formula; symmetry; case; method; remark; result; measured
SrMnGa4O8; Imm2; -; r2SCAN; -; magnetization M 0.36 μ_B/atom; -
GeSi2O6; C222, No. 21; -; LDA; -; formation energy from the elements -2.62 eV atom⁻¹; -
scandium orthoniobate (ScNbO4); Cmmm, No. 65; same cell size and shape as GaNbO4; HSE06; -; theoretical energy band gap 3.64 eV; unstrained ScNbO4 (monoclinic wolframite-type, P2/c): band gap = 4.8 eV (powder, UV-vis diffuse reflectance)
LiScO2; R-3m; -; SCAN; -; atomic volume 10.1 Å3/atom; -
ordered Hf0.5Zr0.5N; P-6m2, No. 187; (0001) in-plane biaxial strain of +3%; PET-MAD-S 1.6 (machine-learned potential); -; "elastic strain energy 31.91 meV/atom; average of the two in-plane principal stresses (tension taken as positive) 13.46 GPa"; -
Cu15Al4; P4/mmm, No. 123; (001) in-plane biaxial strain of +1.5%; LDA; -; atomic volume 11.9 Å3/atom; -
Tl2SrPbI6; C2/m, No. 12; (001) in-plane biaxial strain of -3%; r2SCAN; -; "a-axis lattice constant 14.88 angstrom; lattice parameter b 4.560 angstrom; unit-cell parameter c 12.27 angstrom; crystal density 5.848 g cm⁻³; average nearest-neighbor distance ⟨d_NN⟩ 3.275 angstrom; minimum distance from I to its nearest neighbors 3.213 angstrom"; -
BaSrHf2O6; Fm-3m, No. 225; same cell size and shape as BaSrTi2O6; PBEsol; -; theoretical energy band gap 3.78 eV; -
yttrium triiodide (YI3); -; 2D sheet; LDA; -; m_e* 0.73 m_e; -
Li6AsPO8; P23, No. 195; -; r2SCAN; -; "crystal density 2.911 g cm⁻³; average nearest-neighbor distance ⟨d_NN⟩ 1.772 angstrom; a-axis lattice constant 5.397 angstrom; avg. NN distance at the Li site (4 neighbors) 2.038 angstrom"; -
MnRhGe; Ima2, No. 46; -; PBE; -; "a-axis lattice constant 7.134 angstrom; lattice parameter b 11.29 angstrom; unit-cell parameter c 6.602 angstrom"; a = 7.12, b = 11.34, c = 6.559 Å (diffraction, on the paper's own axes)
Pb4SnS3Te2; I4mm, No. 107; -; TPSS; doubtful: it includes the strain energy of another functional's geometry; formation energy from the elements -0.40 eV atom⁻¹; -
zirconium disulphide (ZrS2); -; 2D sheet, in-plane strain: +1%, biaxial; PBE; -; ionization energy 6.53 eV; -
K5LiS6; Amm2, No. 38; -; HSE06@PBE; -; theoretical E_g (direct) 2.804 eV; -
boron orthophosphate (BPO4); P3121, No. 152; pressurized to 15 GPa; HSE06; -; theoretical E_g (direct) 10.22 eV; -
Al4PAs2Sb; Pmm2, No. 25; -; PBE+D3; doubtful; m_e* 0.29 m_e; -
YGe2SbTe5; P3m1, No. 156; (0001) in-plane biaxial strain of +0.75%; rev-vdW-DF2; -; "a-axis lattice constant 4.308 angstrom; unit-cell parameter c 17.12 angstrom; crystal density 6.000 g cm⁻³; average nearest-neighbor distance ⟨d_NN⟩ 2.988 angstrom; minimum distance from Sb to its nearest neighbors 2.996 angstrom; longest center-to-vertex distance in the Sb coordination polyhedron 3.273 angstrom"; -
In2GaN3; P3m1, No. 156; -; r2SCAN; -; atomic volume 14.2 Å3/atom; -
titanite-type MnSi2O5; -; -; PBE+U; -; formation energy from the elements -2.87 eV atom⁻¹; -
magnesium hafnate (MgHfO3); P4mm, No. 99; same cell size and shape as MgTiO3; GW (G0W0@PBE); -; theoretical E_g (direct) 3.888 eV; -
LiMg3Gd4Cd4; Amm2; -; PBE+U; -; atomic volume 25.0 Å3/atom; -
Ag4SnSe2S2; P-421m, No. 113; -; PBEsol; doubtful; DOS near E_F (about ±0.4 eV) 0.103 states/eV per atom; -
ordered Hf0.25Zr0.75O2; Amm2, No. 38; -; LDA; doubtful: it includes the strain energy of another functional's geometry; formation energy from the elements -3.96 eV atom⁻¹; -
tetragonal calcium titanium trioxide; -; -; TPSS; doubtful: it includes the strain energy of another functional's geometry; relative total energy (Cmcm phase taken as zero) 5.88 meV/atom; -
wurtzite gallium monophosphide; -; -; LDA; -; "Hill shear modulus 55.78 GPa; E_VRH 138.6 GPa; elastic constant C11 171.3 GPa; elastic constant C12 56.63 GPa; elastic constant C13 37.78 GPa"; "GaP (F-43m): Young's modulus = 140 GPa; GaP (zincblende, F-43m): shear modulus = 58 GPa (isotropic polycrystal average)"
K2PdCl4; P4/mmm; +1.5% biaxial strain in the (001) plane, other dimensions held; SCAN; -; theoretical energy band gap 1.75 eV; unstrained K2PdCl4 (P4/mmm): optical gap = 1.83 eV (single crystal, 8 K, optical absorption)
Au4CuIn2Sn; Pmm2; -; PBEsol; -; atomic volume 19.3 Å3/atom; -
Ta5N6; P63/mcm, No. 193; -; PBEsol; -; atomic volume 10.9 Å3/atom; volume = 10.92 Å³/atom (diffraction)
Ru4Cu3Al3; C2/m; +1.5% biaxial strain in the (001) plane; PBEsol; -; "DOS near E_F (about ±0.2 eV) 0.815 states/eV per atom; elastic strain energy 3.124 meV/atom; average of the two in-plane principal stresses (tension taken as positive) 2.600 GPa"; -
iron monoxide (FeO); P42/mmc, No. 131; same cell size and shape as CuO; PBE+U; -; largest atomic spin magnetic moment 3.765 μ_B; FeO (Fm-3m): ordered moment = 4.03 μB (for Fe, for the composition Fe₀.₉₉O, at 8 K, by neutron diffraction, on a powder)
BaCaTi2O6; Amm2, No. 38; -; PBEsol; -; hole eff. mass (directional harmonic avg.) 1.221 m_e; -
Cu2GaAlO4; Pnnm, No. 58; (001) in-plane biaxial strain of -1.5%; CHGNet 0.3.0 (machine-learned potential); -; "elastic strain energy 5.264 meV/atom; average of the two in-plane principal stresses (tension taken as positive) -5.512 GPa"; -